Simulation summary

formula & space group & case & theory & remark & result & measured \\
\hline
β-quartz SiO₂ & - & - & GGA-PBE & - & volume 14.0 Å3/atom & volume = 13.23 Å³/atom (diffraction) \\
HfBa₂O₄ & I4/mmm & - & GGA-PBEsol & - & C33 207.6 GPa; C44 45.92 GPa & - \\
CrInO₃ & Pna2₁ & biaxial ε∥ = +1.6%, (100) plane & GGA-PBE & doubtful: the result may have an error that comes from the set-up or the analysis & electron effective mass m* 0.35 m0 & - \\
Al₂GaInO₆ & R3 & biaxial ε∥ = -3.6%, (0001) plane & SCAN & - & computed lowest direct bandgap 4.053 eV & - \\
Ti₃SrBa₂O₉ & P4mm & - & SCAN & - & computed lowest direct bandgap 2.730 eV & - \\
Mo₃B & Cmcm & - & PET-OMat-S (machine-learned potential) & - & VRH shear modulus G 106.8 GPa; Hill-averaged Young's modulus 282.3 GPa; polycrystalline Poisson's ratio ν (Hill average) 0.322; aggregate compressional wave velocity VP 6.585 km/s; polycrystalline shear wave velocity 3.377 km/s; elastic Debye temperature θD 476.0 K & - \\
IrMn₃ & P6₃/mmc & biaxial ε∥ = -0.8%, (11-20) plane & GGA-PBEsol & - & strain component in the direction normal to (11-20) 0.641 % & - \\
Zn₂CdMgTe₄ & P-4m2 & - & GGA-PBE & - & volume 32.4 Å3/atom & - \\
wurtzite CdTe & P63mc & - & PET-MAD-S 1.6 (machine-learned potential) & - & volume 35.2 Å3/atom & CdTe (F-43m): volume = 34.01 Å³/atom (diffraction) \\
cubic double perovskite WMgSr₂O₆ & - & - & GGA-PBE & - & volume 12.8 Å3/atom & - \\
K2S2O4ClF & Pm & -1% uniaxial strain along [100] & GGA-PBEsol & - & computed lowest direct bandgap 1.790 eV & - \\
Sc2InYN4 & Cmmm & - & GGA-PBE & doubtful & εs 131.1 & - \\